PET-MAD-S 1.6 (machine-learned potential) predicts that Ba4Ag2AsP (space group P2/m) has a shear modulus (Hill average) of 12.47 GPa, a Young's modulus (Hill average) of 31.40 GPa, a Poisson's ratio (Hill average) of 0.259, a longitudinal speed of sound in a polycrystal of 2.863 km/s, a transverse speed of sound in a polycrystal of 1.634 km/s and an elastic Debye temperature of 159.8 K. r2SCAN gives AgS2 (space group Pa-3) (remark: without LO-TO splitting) a highest zone-center phonon of 555 cm⁻¹. HSE06 predicts that MgAl2GeO6 (space group R3) has a calculated smallest direct gap of 6.500 eV. PBEsol gives Bi3SbO2S4 (space group Cm) an electron effective mass of 0.41 electron masses. r²SCAN+rVV10 predicts that TaNbAsP (space group Cm) has a formation energy of -0.9 eV per atom. PET-MAD-S 1.6 (machine-learned potential) gives CuBiOTe (space group P4/nmm) (-0.75% uniaxial strain along [100]) a volume of 20 Å³ per atom. HSE12s+SOC predicts that MoAg (space group P21/m) (remark: doubtful) has a mean Fermi velocity of 5.880 10⁵ m/s. r2SCAN gives 2H delafossite AuAlO2 a volume of 11 Å³ per atom. SOGGA11 gives GeSiC2 (space group R3m) (-0.5% uniaxial strain along [0001]) an energy relative to the unstrained cell of 0.440 meV/atom and a uniaxial stress, positive in tension of -2.305 GPa. HSE06 predicts that LaRh2GaGe (space group I4mm) has a formation energy of -1.1 eV per atom. SCAN gives Ge3Si (space group P3m1) (+2% biaxial strain in the (0001) plane, other dimensions held) a calculated band gap of 0.0 eV. HSE06 gives half-Heusler MgPtSb (+1% biaxial strain in the (110) plane) a calculated band gap of 0.0 eV. rVV10 gives ZrTiS6 (space group Pm) (+1.8% shear strain between [010] and [001]) an energy relative to the unstrained cell of 0.380 meV/atom and a shear stress of 0.333 GPa. MS-PBEl gives Cd3PFI2 (space group Pm) an electron effective mass of 0.23 electron masses. r2SCAN gives MgIn2HfO6 (space group R3) (-3% uniaxial strain along [11-20]) a volume of 12 Å³ per atom. PET-OMat-S (machine-learned potential) gives MoFe8 (space group I4/mmm) (on the lattice of MoCr8) a lowest optical phonon at the zone centre (negative if imaginary) of 129.1 cm⁻¹. EV93 predicts that NaBZrO4 (space group I-4) has a hole mass (harmonic mean over directions) of 3.020 m_e. PBEsol gives GaVO4 (space group Cmcm) a calculated smallest direct gap of 3.232 eV. optB88-vdW gives CdHgS2 (space group P-4m2) (remark: without LO-TO splitting) a highest zone-center phonon of 279 cm⁻¹. RS-DDH predicts that BaBiO3 (space group R3) has a calculated smallest direct gap of 3.524 eV. PBEsol gives BaHgO2 (space group P6_3/mmc) a lowest optical phonon at the zone centre (negative if imaginary) of 21.07 cm⁻¹, a mean electronic relative permittivity of 3.690 and a long-wavelength refractive index (mean over directions) of 1.921. PBEsol predicts that Ga6P2As3Sb (space group P-4m2) (+3% biaxial strain in the (001) plane) (remark: without LO-TO splitting) has a highest zone-center phonon of 333 cm⁻¹. Experimentally, unstrained GeO2 (P42/mnm) has an electronic permittivity of 4.1 (in the basal plane). Experimentally, unstrained GeO2 (phase not stated) has a refractive index of 2.016 (at 589 nm, cation coordination 6, mean if anisotropic). PBEsol gives α-PbO2-type GeO2 (space group Pbcn) (+1.5% biaxial strain in the (001) plane) a lowest optical phonon at the zone centre (negative if imaginary) of 182.0 cm⁻¹, a mean electronic relative permittivity of 4.697 and a long-wavelength refractive index (mean over directions) of 2.167. MACE-MPA-0 (machine-learned potential) gives FePt2Ni (space group P4/mmm) a volume of 14 Å³ per atom.